First-principles data

Within HSE06+D3(BJ), PtTe2 (platinum telluride) (P-3m1, #164) is found to have a wavenumber of the lowest-lying optical phonon at the Brillouin zone centre (negative if imaginary) of 116.7 cm^-1.

MgBeZn2Te4 (magnesium beryllium zinc telluride) (R3m, #160) was studied in LDA+U (remark: doubtful), where its average electron effective mass equals 0.14 m0.

Within PET-OMat-S+D3(BJ) (machine-learned potential), In3Al2As3P2 (R3m, #160) is found to have an enthalpy of formation of -0.26 eV per atom.

Within GGA-PBEsol, KYTe2 (potassium yttrium telluride) (P-3m1, #164) is found to have a Debye temperature ΘD from the average sound velocity of 198.0 K.

intermetallic La2AlSn (Amm2, #38) was studied in HSE (remark: without LO-TO splitting), where its highest Γ-point phonon frequency equals 251 cm^-1.

Y2GaSi2 (Immm) was studied in HSE12s, where its density of states N(E) averaged over approximately EF ± 0.2 eV equals 0.410 states/eV per atom.

Ge-III (ε_biax = +3% in the (001) plane) was studied in LDA, where its average volume per atom equals 20.8 Å^3/atom. Experiment gives unstrained Ge (P43212) a volume of 20.45 Å³/atom (diffraction).

hcp Ag (P63/mmc) (-1% biaxial strain in the (11-20) plane) was studied in HSE, where its calculated bandgap energy equals 0.00 eV. Measurements on unstrained Ag (Fm-3m) find a band gap of 0 eV (a metal, no gap).

Within r²SCAN, intermetallic TiNi2 (Fd-3m, #227) is found to have an average volume per atom of 12.2 Å^3/atom.

Mo2SSe2Te (P3m1) (on the lattice of Hf2SSe2Te) was studied in LDA, where its total magnetic moment per atom equals 0.00 Bohr magnetons per atom.

ZrPt3S8 (zirconium platinum sulfide) (P-3m1, #164) (with the lattice vectors of Hf3ZrS8) was studied in r²SCAN, where its calculated bandgap energy equals 0.97 eV.

Within MACE-MPA-0 (machine-learned potential), Li2GaAlSe2S2 (C2, #5) (with the lattice vectors of Li2InAlSe2S2) (remark: without LO-TO splitting) is found to have a highest Γ-point phonon frequency of 370 cm^-1.

Ba2SrZn3O6 (C2) was studied in GGA-PBEsol, where its static εr equals 14.5.

Within HSE06+BSE, TeF6 (Im-3m, #229) (under 8 GPa) is found to have a binding energy E_bind of the lowest momentum-direct exciton of 3.377 eV, an energy of the first bright exciton of 5.365 eV and an index of refraction n at a wavelength of 589 nm accounting for electron-hole attraction of 1.502.

YAsTe (P4/nmm, #129) (under 4.5 GPa) was studied in GGA-PBEsol, where its density of states N(E) averaged over approximately EF ± 0.2 eV equals 0.339 states/eV per atom.

Within r²SCAN, HfSiO4 (I41/amd) is found to have an elastic modulus C33 of 506.5 GPa, an elastic modulus C44 of 119.5 GPa, a Poisson's ratio (Hill) of 0.292, a longitudinal acoustic velocity (polycrystalline average) of 7.560 km/s, a transverse wave speed cT in a polycrystalline solid of 4.099 km/s and a Debye temperature ΘD from the average sound velocity of 618.2 K.

Cd3In2GaP3Se3 (Cm, #8) (under 1 GPa) was studied in HSE, where its calculated minimum direct energy gap equals 1.494 eV.

Within GGA-PBEsol, AgIn5S8 (silver indium sulfide) (P-42m, #111) is found to have an enthalpy of formation of -0.52 eV per atom.

TaVC (Cm) was studied in LDA, where its density of states N(E) averaged over approximately EF ± 0.2 eV equals 0.496 states/eV per atom.

Within r²SCAN, Be2Hg2ZnS5 (I-4m2) is found to have an average electron effective mass of 0.18 m0.

Within GGA-PBEsol, delafossite PdCoO2 (+2.4% equibiaxial strain in (0001), other strain components zero) (remark: without LO-TO splitting) is found to have a highest Γ-point phonon frequency of 653 cm^-1. As measured, unstrained PdCoO2 (delafossite, R-3m) has a highest zone-centre phonon of 730 cm⁻¹ (single crystal).

Within revTPSS, Y6NbO12 (yttrium niobium oxide) (R-3, #148) (remark: doubtful: it includes the strain energy of another functional's geometry) is found to have an enthalpy of formation of -3.37 eV per atom.

HfWSi (Pnma) was studied in HISS, where its density of states N(E) averaged over approximately EF ± 0.4 eV equals 0.292 states/eV per atom.

stannite Ag2ZnSiS4 was studied in HSE, where its calculated bandgap energy equals 2.35 eV. As measured, Ag2ZnSiS4 (monoclinic, Pc) has a band gap of 3.28 eV (direct).

Sr2Mg4Pt2SnPb (Amm2) was studied in GGA-PBEsol, where its average volume per atom equals 24.5 Å^3/atom.

Within N12-SX, MgAgPtZn (F-43m) is found to have a calculated bandgap energy of 0.00 eV.

Within TPSS, MgAs3P (Pc, #7) is found to have an enthalpy of formation of -0.26 eV per atom.

intermetallic YAu4CuGa2 (P4/mmm, #123) was studied in MS0 (remark: doubtful: it includes the strain energy of another functional's geometry), where its enthalpy of formation equals -0.41 eV per atom.

KLu2F7 (Cmmm) was studied in r²SCAN, where its one-third of the trace of the high-frequency dielectric tensor equals 2.113 and its isotropically averaged refractive index n(λ → ∞) equals 1.454.

Within r2SCAN+SOC, intermetallic WMoAgAl9 (P312, #149) is found to have a density of states N(E) averaged over approximately EF ± 0.4 eV of 0.422 states/eV per atom.

Within LDA, AgAlSe2 (silver aluminum selenide) (P3m1, #156) (-1.5% equibiaxial strain in (0001), other strain components zero) is found to have a calculated bandgap energy of 0.89 eV. Measurements on unstrained AgAlSe2 (I-42d) find a band gap of 2.55 eV.

InGa3Sb4 (P-43m) was studied in r²SCAN, where its density equals 5.540 g/cm3, its ⟨dNN⟩ equals 2.689 Å, its a-axis lattice constant equals 6.241 Å and its average distance from the Sb site to its 4 nearest neighbors equals 2.703 Å.